Benchmark for NaBa3Si23 (Pm-3n)

### Band gap
| source | value | notes |
|---|---|---|
| r²SCAN | 0.00 eV | calculated |
| experiment | 0 eV | type I clathrate, a metal, no gap |

### Volume
| source | value | notes |
|---|---|---|
| r²SCAN | 20.15 Å³/atom | calculated |
| experiment | 20.09 Å³/atom | diffraction |